First-principles data

| crystal | space group | system | theory | result | measured |
|---|---|---|---|---|---|
| Ga5AlSb6 | C222 | Si substituting for Sb (next to 1 Al and 3 Ga), 8.33% Si | PBEsol | unit-cell edge length a 6.086 angstrom; unit-cell parameter b 18.22 angstrom; c 6.055 angstrom; mean dopant-site bond length (CN = 4) 2.425 angstrom; change in cell volume per atom -2.436 % | - |
| strontium copper antimonide (SrCu2Sb2) | P4/nmm, tetragonal | - | r2SCAN | unit-cell edge length a 4.564 angstrom; c 10.79 angstrom; ρ_calc 6.772 g/cm3; avg. NN distance rNN 2.787 angstrom; smallest interatomic separation 2.568 angstrom | a = 4.516, c = 10.901 Å (CaBe2Ge2-type tetragonal, 300 K, powder XRD) |
| AsIn6Sb5 | P-4m2, tetragonal | substitutional Cd impurity at the In site (site 3 of 3), 1 of 12 replaced | PBE | unit-cell edge length a 4.615 angstrom; c 19.85 angstrom; mean dopant-site bond length (CN = 4) 2.844 angstrom; change in cell volume per atom -0.222 % | - |
| SrMg2CO | - | (11-20) film, about 8 Å thick (on the ordered crystal's own axes) | PBEsol | unit-cell edge length a 6.405 angstrom; unit-cell parameter b 6.470 angstrom; avg. NN distance rNN 2.148 angstrom; thickness d from the bottommost to the topmost atom 6.304 angstrom | - |
| MnP-type NiSi | - | - | PBE | unit-cell edge length a 5.158 angstrom; unit-cell parameter b 3.384 angstrom; c 5.599 angstrom | a = 5.175, b = 3.332, c = 5.609 Å (diffraction, on the paper's own axes) |
| ordered Ge0.5Si0.5O2 | Pc, monoclinic | substitutional Ga impurity at the Si site, 1 of 4 replaced | LDA | unit-cell edge length a 5.014 angstrom; unit-cell parameter b 5.113 angstrom; c 8.557 angstrom; mean dopant-site bond length (CN = 4) 1.814 angstrom; change in cell volume per atom 2.371 % | - |
| ordered W0.25Mo0.75S2 | Cm, monoclinic | - | PBE+D3(BJ) | unit-cell edge length a 10.93 angstrom; unit-cell parameter b 6.308 angstrom; c 6.266 angstrom; ∠(a, c) of the conventional cell 106.9 ° | - |
| ordered Ge0.9Si0.1 | R3m, rhombohedral | - | LDA | unit-cell edge length a 3.960 angstrom; c 48.35 angstrom | - |